Crystal & Space group & System & Theory & Remark & Result & lab value \\
\hline
iron rhodium germanide FeRhGe & P-62m, No. 189 & - & PBEsol & - & unit-cell parameter a 6.441 Å; lattice constant c 3.460 Å; density 9.272 g/cm³; nearest-neighbor distance averaged over all atoms 2.463 Å; minimum distance from Ge to its nearest neighbors 2.396 Å; d_max from Ge to its first coordination shell 2.618 Å & - \\
alpha-Fe2O3 & - & no spin & r2SCAN & doubtful & unit-cell parameter a 4.715 Å; lattice constant c 13.29 Å; nearest-neighbor distance averaged over all atoms 1.866 Å & Fe2O3 (hematite, R-3c): a = 5.035 Å (powder, natural sample, XRD Rietveld refinement) \\
intermetallic MnRhHg2 & Fm-3m, No. 225 & at 3 GPa & PBE & doubtful & unit-cell parameter a 6.499 Å & - \\
Hf3TiN4 & I4/mmm & -1.2% biaxial strain in the (001) plane & PBE & - & unit-cell parameter a 4.428 Å; lattice constant c 8.993 Å; density 12.04 g/cm³; nearest-neighbor distance averaged over all atoms 2.214 Å; minimum distance from N to its nearest neighbors 2.214 Å; d_max from N to its first coordination shell 2.249 Å & - \\
V5GeSi2 & I4/mcm, No. 140 & - & PBE & - & unit-cell parameter a 6.232 Å; lattice constant c 11.12 Å & - \\
intermetallic V3PdCu3Mg & P4mm, No. 99 & -1.2% biaxial strain in the (001) plane & PBEsol & - & unit-cell parameter a 3.721 Å; lattice constant c 7.588 Å; density 7.496 g/cm³; nearest-neighbor distance averaged over all atoms 2.574 Å; minimum distance from Mg to its nearest neighbors 2.575 Å; d_max from Mg to its first coordination shell 2.800 Å & - \\
potassium manganese copper fluoride K3MnCu2F9 & P4/mmm, No. 123 & - & PBE+U & - & unit-cell parameter a 4.158 Å; lattice constant c 12.33 Å & - \\
GeBi2Sb2Te7 & P3m1, No. 156 & -3% biaxial strain in the (0001) plane & rev-vdW-DF2 & - & unit-cell parameter a 4.216 Å; lattice constant c 24.62 Å; density 7.130 g/cm³; nearest-neighbor distance averaged over all atoms 3.024 Å; minimum distance from Bi to its nearest neighbors 3.048 Å; d_max from Bi to its first coordination shell 3.254 Å & - \\
Ge3SSe2 & Immm, No. 71 & - & PBEsol & - & unit-cell parameter a 3.879 Å; lattice constant b 5.494 Å; lattice constant c 11.64 Å; density 5.462 g/cm³; nearest-neighbor distance averaged over all atoms 2.717 Å & - \\
intermetallic CaCdZn10 & P6/mmm, No. 191 & - & PBE & - & unit-cell parameter a 5.346 Å; lattice constant c 8.593 Å; density 6.295 g/cm³; nearest-neighbor distance averaged over all atoms 2.716 Å & - \\
AlB4N4P & R3m, No. 160 & -0.75% biaxial strain in the (0001) plane & PBE & - & unit-cell parameter a 2.800 Å; lattice constant c 35.01 Å; density 3.296 g/cm³; nearest-neighbor distance averaged over all atoms 1.627 Å; minimum distance from P to its nearest neighbors 1.823 Å; d_max from P to its first coordination shell 1.976 Å & - \\
PtNiSi2 & Pmn21 & -0.8% biaxial strain in the (100) plane & PBE & - & unit-cell parameter a 3.555 Å; lattice constant b 5.360 Å; lattice constant c 5.789 Å; density 9.332 g/cm³; nearest-neighbor distance averaged over all atoms 2.362 Å; minimum distance from Ni to its nearest neighbors 2.368 Å & - \\
potassium scandium titanium oxide KScTi2O6 & Amm2, No. 38 & at 10 GPa & r2SCAN & - & unit-cell parameter a 7.566 Å; lattice constant b 5.337 Å; lattice constant c 5.496 Å; density 4.127 g/cm³; nearest-neighbor distance averaged over all atoms 1.958 Å; mean distance d_avg of the 6 nearest atoms from the Ti site 1.926 Å & - \\
ordered W0.25Mo0.75O3 & Pm, No. 6 & +2.4% biaxial strain in the (001) plane & rVV10 & - & unit-cell parameter a 4.000 Å; lattice constant b 3.820 Å; lattice constant c 13.68 Å; density 5.273 g/cm³; nearest-neighbor distance averaged over all atoms 1.790 Å; minimum distance from Mo to its nearest neighbors 1.690 Å & - \\
TiTaNbCo9 & P4mm & - & PBE & - & unit-cell parameter a 3.616 Å; lattice constant c 10.82 Å; density 9.999 g/cm³; nearest-neighbor distance averaged over all atoms 2.542 Å & - \\
rutile TiO2 & P42/mnm, No. 136 & - & PBEsol & - & unit-cell parameter a 4.594 Å; lattice constant c 2.943 Å; density 4.270 g/cm³; nearest-neighbor distance averaged over all atoms 1.944 Å & a = 4.593 Å (rutile), density 4.25 g/cm³ (rutile, from X-ray cell) \\